DFT results

We ran DFT (PBEsol) on chalcopyrite CdSnAs2 [I-42d] and found that its cell parameter a is 6.111 Å, its c lattice constant is 12.01 Å, its ρ is 5.643 g/cm^3 and its ⟨dNN⟩ is 2.628 Å. In the lab, it shows a = 6.094, c = 11.918 Å (chalcopyrite, x-ray diffraction) and a density of 5.72 g/cm³ (chalcopyrite). We ran r²SCAN+rVV10 on TiSi2O6 [C2, #5] and found that its volume is 14 A^3/atom. We ran DFT-LDA on Al5InN3As3 [P3m1, #156] (under 8 GPa pressure) and found that its computed E_gap is 0.0 eV. We ran DFT (PBE) on VTiO4 [I-4m2, #119] (ε_[001] = -0.5%, uniaxial) and found that its mean lateral strain ε_lat is 0.140 %. When high-temperature V3O5 [C2/c, #15] (-1% isotropic strain within the (001) plane) is calculated with DFT-LDA, the electronic density of states near the Fermi level (within about 0.4 eV) is 0.701 states/eV per atom, the spin polarization near the Fermi level is 63.47 % and the highest spin moment of any atom is 1.477 μB. Experimentally, unstrained V3O5 (P2/c) has an ordered moment of 1.28 μB (for V, 1.5 K, neutron powder diffraction). When a sheet of PbI2 is calculated with optB88-vdW, the electron affinity χ is 4.0 eV. We ran DFT (PBE) on Mn2NiZn [P4/mmm] (+1% uniaxial strain along [100]) and found that its net spin moment is 1.9 μB per atom. We ran LAK on Si7C [P-43m, #215] (under uniaxial strain of +3% in the [001] direction, other dimensions fixed) and found that its electronic density of states near the Fermi level (within about 0.2 eV) is 0.014 states/eV per atom. When pyrochlore Sb2Mn2O7 is calculated with SevenNet-l3i5 (machine-learned potential) (remark: not the ground state), the volume is 12 A^3/atom. As measured, Sb2Mn2O7 (P3121) has a volume of 11.81 Å³/atom (diffraction). When Y2PdCdSn4 [P4/mmm] is calculated with TPSS, the computed E_gap is 0.0 eV. When BiCuNCl [R3m, #160] is calculated with LDA (VWN) (remark: doubtful: the gap is so narrow that the bands may be inverted), the mh* (harmonic average over directions) is 0.810 m₀. We ran MACE-MPA-0 (machine-learned potential) on Mo2ZrNbSi8 [Amm2, #38] (remark: doubtful: it relaxed to a cell whose proportions differ from the given one's by over 8%) and found that its B0 is 172 GPa. We ran vdW-DF-cx on Pt2Nb [Immm, #71] and found that its computed E_gap is 0.0 eV. We ran PET-MAD-S 1.6 (machine-learned potential) on SnSi5C6 [P3m1, #156] and found that its enthalpy of formation is -0.1 eV atom⁻¹. When YCaPS [P4/mmm, #123] (-2.4% isotropic strain within the (100) plane) is calculated with MACE-MPA-0 (machine-learned potential), the volume is 22 A^3/atom. We ran rev-vdW-DF2 on beta-SiBr4 (+1% isotropic strain within the (100) plane) and found that its me* is 0.62 m₀.